Computed values

Crystal  Space group  Case  Theory  Remark  Net magnetic moment [μB per atom]  experiment
Li5Co5B2  F-43m, No. 216  -  DFT (PBE)  -  0.4  -
Co2Si  P63/mmc, No. 194  lattice fixed to that of Pd2Si  DFT-LDA  -  0.5  -
rhombohedral Cr2Se3  -  -  r2SCAN meta-GGA  -  1.2  -
Co4Al3Fe  P4/mmm, No. 123  +2% (100) biaxial strain  DFT (PBE)  -  0.7  -
Li4Fe3CoO8  R-3m, No. 166  -  DFT (PBEsol)  doubtful  0.9  -
CdMnSeTe  R3m, No. 160  ferromagnetic (10-11) planes stacked antiferromagnetically  DFT (PBEsol)  -  0.0  -
TaNbCo4  R-3m  -2% uniaxial strain along [1-100]  DFT (PBEsol)  -  0.0  -
CoRhPdSn  F-43m, No. 216  external pressure of 15 GPa  LAK  -  0.5  -
Li2Cu3F6  C2/m, No. 12  -  DFT (PBEsol)  -  0.1  -
NaMnO2  P-1, No. 2  external pressure of 4.5 GPa  HSE03  -  0.0  -
CoNi5O8  F-43m, No. 216  -  PBE+U  -  0.1  -
α′-CoFe  -  -  PW91  -  2.2  saturation moment per atom = 2.5 μB (0 K)
WFe  Cmmm, No. 65  -3.6% (001) biaxial strain  DFT-LDA  -  0.0  -
FeB2O4F  P1, No. 1  -  r2SCAN meta-GGA  -  0.2  -
NiFe  P4/nmm, No. 129  -2% (110) biaxial strain  DFT (PBE)  -  1.6  unstrained NiFe (alloy, Fm-3m): saturation moment per atom = 1.64 μB (magnetic induction)
AuInCr4Te8  F-43m, No. 216  -  DFT (PBEsol)  -  0.8  -
CsNiCl3  P63/mmc  +2.4% uniaxial strain along [0001]  r2SCANh  -  0.4  -
KNiHfF7  Cmcm, No. 63  -  r2SCAN meta-GGA  -  0.2  -
VNb3S4Se4  P-3m1, No. 164  -  PBE+D3(BJ)  -  0.1  -
RuIr2NbO8  Cmm2, No. 35  [001] axis strained by +1.6%, remaining dimensions unchanged  DFT (PBE)  -  0.1  -
V2Se5  P2/m, No. 10  external pressure of 3 GPa  r2SCAN meta-GGA  -  0.3  -
LiMnRhO4  Imma, No. 74  +1% uniaxial strain parallel to [100]  PBE+U  -  0.4  -
RhCo3  Cmmm, No. 65  -  RPBE  -  1.5  -
Co3Te4  Fd-3m  +3% biaxial strain in the (001) plane  DFT (PBE)  -  0.0  -